DFT results

At the PW91 level, MgCuP (P63/mmc) shows a calculated energy gap of 0.0 eV. According to GGA-PBEsol, tetragonal AlNiRuNb (P4mm) (remark: without LO-TO splitting) has a top zone-centre optical mode of 329 1/cm. According to rSCAN, PbSiGe2 (P-4m2) has a formation energy of 0.2 eV atom⁻¹. At the GGA-PBEsol level, stishovite (SiO2) (P42/mnm) shows a bulk modulus K of 294 GPa. In the lab, it shows a bulk modulus of 288 GPa (stishovite, isothermal, based on K' = 6). At the SCAN level, LuYO3 (P3m1) shows a mean atomic volume of 13 Å^3/atom. At the DFT-LDA level, cubic CaF2 (Fm-3m) (+3% (001) biaxial strain) shows a calculated direct gap Eg,dir of 6.994 eV. Experimentally, unstrained CaF2 (Fm-3m) has a smallest direct gap of 12.1 eV (far-UV reflectance). According to MACE-MPA-0 (machine-learned potential), tetragonal TaTiCN (P4/mmm) (remark: without LO-TO splitting) has a top zone-centre optical mode of 476 1/cm. According to PBE0, YLu3Ni4Sb4 (P-43m) has a calculated energy gap of 1.1 eV. According to GGA-PBEsol, 2H-SiC (+0.5% (10-10) biaxial strain) has a mean atomic volume of 10 Å^3/atom. When unstrained SiC (P63mc) is measured, the volume is 10.34 Å³/atom (diffraction). According to PET-OMAD-S (machine-learned potential), TaWN (P4/nmm) has an elastic modulus C44 of 151.9 GPa, a VRH Poisson's ratio of 0.283, a polycrystalline longitudinal elastic wave velocity vl of 5.608 km s⁻¹, a polycrystalline transverse sound velocity of 3.084 km s⁻¹ and a Debye temperature from elastic wave velocities of 443.7 K. According to GGA-PBEsol, B2 AlCo (Pm-3m) (-0.5% (001) biaxial strain) has a calculated energy gap of 0.0 eV. In experiments on unstrained AlCo (Pm-3m), the band gap is 0 eV (metallic, no gap). According to GGA-PBEsol, tetragonal ordered Mg0.5Hg0.5S (P-4m2) ([001] axis strained uniaxially by -1%) has a mean atomic volume of 24 Å^3/atom.